We ran HSE on orthorhombic lead gallium telluride PbGa2Te4 in Cccm, orthorhombic and found that its computed direct band gap is 1.43 eV and its computed band gap with SOC is 1.01 eV.

We ran HSE on orthorhombic Ra3SiO in Pnma, orthorhombic and found that its computed direct band gap is 0.79 eV, its mass per unit volume is 7.07 g/cm³ and its E_hull (compound itself excluded from the hull) is 76 meV per atom.

When rhombohedral SrTi(BO3)2 in R-3, rhombohedral is calculated with HSE, the computed direct band gap is 4.96 eV.

Experiment gives Sr2GeSe4 (Ama2) a band gap of 2.0 eV (optical). We ran HSE on orthorhombic Sr2GeSe4 in Pnma, orthorhombic and found that its computed direct band gap is 2.91 eV and its computed band gap with SOC is 2.86 eV.

When orthorhombic lithium neodymium titanium oxide LiNdTi2O6 in Pmc21, orthorhombic is calculated with HSE (remark: 4f levels left out), the computed direct band gap is 4.82 eV and the computed band gap with SOC is 4.72 eV.

When rhombohedral silver scandium selenide AgScSe2 in R3m, rhombohedral is calculated with HSE, the computed direct band gap is 2.41 eV and the computed band gap with SOC is 1.52 eV.

We ran HSE on orthorhombic samarium metaphosphate in C2221, orthorhombic (remark: 4f levels left out) and found that its computed direct band gap is 7.53 eV and its computed band gap with SOC is 7.53 eV.

When ZrS2 (P-3m1) is measured, the band gap is 1.78 eV (single crystal, optical absorption). We ran HSE on 1T-zirconium disulfide and found that its computed direct band gap is 2.39 eV and its computed band gap with SOC is 1.67 eV.

We ran HSE on BiMg2O2(PO4) in Cmcm and found that its computed direct band gap is 5.08 eV.

When monoclinic rubidium niobium chloride Rb2Nb3Cl9 in C2/m, monoclinic is calculated with HSE, the computed direct band gap is 1.60 eV and the computed band gap with SOC is 1.57 eV.

We ran HSE on MgNi4O8 in R-3m and found that its computed direct band gap is 1.88 eV.

When trigonal PbVTeO6 in P-31c, trigonal is calculated with r2SCAN+U, the computed direct band gap is 1.43 eV.